A two-dimensional crystal of PbO (lead monoxide) (uniaxial strain of -1.2% in the sheet plane, transverse to the shortest primitive vector) was studied in GLLB-SC, where its hole effective mass m<sub>h</sub>* harmonically averaged over directions equals 1.947 m_0.

cubic AlOsBa<sub>2</sub>S<sub>6</sub> [Fm-3m, no. 225] was studied in DFT (PBEsol), where its formation energy per atom equals -1.04 eV atom⁻¹.

Within DFT (PBEsol), lithium nitrate [No. 167] (+2.25% uniaxial strain along [11-20], other dimensions held) (remark: without LO-TO splitting) is found to have an ω<sub>max</sub>(Γ) of 1407 cm-1. In the lab, unstrained LiNO3 (R-3c) shows a highest zone-centre phonon of 1385 cm⁻¹ (single crystal, polarized Raman spectroscopy).

orthorhombic AlGaInP<sub>3</sub> [C222, no. 21] was studied in DFT-LDA, where its hole effective mass m<sub>h</sub>* harmonically averaged over directions equals 0.232 m_0.

Within MACE-MPA-0 (machine-learned potential), orthorhombic ZrAl<sub>2</sub>SrO<sub>6</sub> [Imm2, no. 44] (remark: without LO-TO splitting) is found to have an ω<sub>max</sub>(Γ) of 747 cm-1.

trigonal SiGe [P3m1, no. 156] was studied in PET-MAD-S 1.6 (machine-learned potential), where its bulk modulus equals 78 GPa.

n = 2 Ruddlesden–Popper Ti<sub>2</sub>Sr<sub>3</sub>O<sub>7</sub> was studied in rigid-ion Morse (force field), where its average volume per atom equals 13.1 Å^3/atom. In experiments on it, the volume is 12.92 Å³/atom (diffraction).

Within DFT (PBE), Al4PAs3 [P3m1] is found to have an average electron effective mass of 0.34 m_0.

trigonal AlInN<sub>2</sub> [P3m1, no. 156] (uniaxial strain ∥ [0001]: +0.75%) was studied in DFT (PBEsol) (remark: doubtful), where its average ε<sub>∞</sub> equals 6.519.

Mg5S3Se2 [R3m] was studied in DFT (PBE), where its average volume per atom equals 24.5 Å^3/atom.

zincblende aluminium nitride was studied in r2SCAN+rVV10, where its calculated band gap E<sub>g</sub> equals 3.90 eV. As measured, AlN (F-43m) has a band gap of 5.34 eV (zincblende).

Within MACE-MPA-0 (machine-learned potential), monoclinic In<sub>3</sub>Ga<sub>2</sub>ScN<sub>6</sub> [C2/m, no. 12] (uniaxial strain ∥ [001]: +3%) is found to have an E<sub>strained</sub> − E<sub>unstrained</sub> of 7.946 meV per atom and an axial stress under uniaxial loading (tensile positive) of 7.052 GPa.

MgZnO2 [P-6m2] (-2.25% biaxial strain in the (10-10) plane) was studied in r2SCAN+D3(BJ), where its calculated band gap E<sub>g</sub> equals 1.76 eV. Experiment gives MgZnO2 (alloy, P63mc) a band gap of 4.5 eV (film).

NaCl-type potassium bromide was studied in DFT-LDA, where its average electron effective mass equals 0.35 m_0. In experiments on it, the electron mass is 0.7 m_e (polaron, cyclotron resonance).

Within DFT (PBE), GeSn5O6 [Cm] (on the lattice of CdSn5O6) is found to have a calculated band gap E<sub>g</sub> of 0.61 eV.

Within SevenNet-l3i5 (machine-learned potential), Ga [Cmce] (+3.6% biaxial strain in the (100) plane) (remark: without LO-TO splitting) is found to have an ω<sub>max</sub>(Γ) of 170 cm-1. Experimentally, unstrained Ga (Cmce) has a highest zone-centre phonon of 246 cm⁻¹ (Raman scattering).

rhombohedral HfAl<sub>2</sub>BaO<sub>6</sub> [R32, no. 155] was studied in SevenNet-l3i5 (machine-learned potential), where its average volume per atom equals 11.1 Å^3/atom.

hexagonal BiSbTe<sub>4</sub> [P-6m2, no. 187] was studied in PBE+D3(BJ), where its average volume per atom equals 30.9 Å^3/atom.

rhombohedral GeSb<sub>2</sub>Te<sub>4</sub> (GST-124) [R-3m, no. 166] (uniaxial strain ∥ [1-100]: -1%) was studied in DFT (PBEsol), where its E<sub>strained</sub> − E<sub>unstrained</sub> equals 0.322 meV per atom and its axial stress under uniaxial loading (tensile positive) equals -0.378 GPa.

orthorhombic Bi<sub>2</sub>Lu [Cmce, no. 64] was studied in revPBE (remark: doubtful: it includes the strain energy of another functional's geometry), where its formation energy per atom equals -0.36 eV atom⁻¹.

Within DFT (PBEsol), rhombohedral Bi<sub>7</sub>Pt<sub>4</sub>Sb [R3, no. 146] is found to have an a of 9.393 Å, a c-axis lattice parameter of 11.76 Å, a density of 13.12 g/cc and a mean NN distance of 2.740 Å.

Within DFT (PBE), rhombohedral AuPt [R-3m, no. 166] (under biaxial strain of +1.6% in the (0001) plane) is found to have a calculated band gap E<sub>g</sub> of 0.00 eV. In the lab, unstrained Au0.5Pt0.5 (alloy) shows a band gap of 0 eV (metallic, no gap).

rhombohedral NbTaLi<sub>2</sub>O<sub>6</sub> [R-3, no. 148] was studied in DFT (PBE) (remark: without LO-TO splitting), where its ω<sub>max</sub>(Γ) equals 873 cm-1.

Within HSE06@PBE, a two-dimensional crystal of Sb<sub>2</sub>SeTe<sub>2</sub> (uniaxial Δa/a<sub>0</sub> = +1%, with a the shortest lattice vector) is found to have a calculated direct gap E<sub>g</sub>,dir of 1.237 eV.

Zn6SeTe5 [Cm] was studied in DFT (PBEsol), where its average distance from the Zn site to its 4 nearest neighbors equals 2.598 Å.

Within DFT (PBEsol), hexagonal Zn<sub>2</sub>CdO<sub>3</sub> [P6<sub>3</sub>mc, no. 186] is found to have a G<sub>VRH</sub> of 28.61 GPa, a VRH Young's modulus of 79.75 GPa, an elastic stiffness constant C<sub>11</sub> of 160.5 GPa, an elastic stiffness constant C<sub>12</sub> of 100.1 GPa, an elastic stiffness constant C<sub>13</sub> of 101.4 GPa and an elastic stiffness constant C<sub>33</sub> of 210.8 GPa.

Within r2SCAN meta-GGA, trigonal CrMnCuF<sub>6</sub> [P-31c, no. 163] is found to have a maximum local spin moment of 4.620 μB.

Within DFT-LDA, Ca3Ag3AsP2 [P-62m] (P-62m order with 44% unlike pairs) (remark: doubtful: it includes the strain energy of another functional's geometry) is found to have a formation energy per atom of -0.84 eV atom⁻¹.

monoclinic Ni<sub>2</sub>Co<sub>3</sub>Si<sub>10</sub> [C2/m, no. 12] was studied in r2SCAN+rVV10, where its electronic DOS in a window of about ±0.4 eV centered on the Fermi energy equals 0.205 states/eV per atom.

monoclinic Cu<sub>4</sub>ClI<sub>3</sub> [Cm, no. 8] (P = 0.5 GPa) was studied in DFT (PBEsol), where its average volume per atom equals 24.1 Å^3/atom.

L11 PtPd was studied in r2SCAN meta-GGA, where its electronic DOS in a window of about ±0.2 eV centered on the Fermi energy equals 1.712 states/eV per atom and its mean magnitude of the group velocity on the Fermi surface equals 3.651 10⁵ m/s.

orthorhombic TiGeO<sub>4</sub> [Cmmm, no. 65] was studied in CHGNet 0.3.0 (machine-learned potential), where its average volume per atom equals 10.2 Å^3/atom.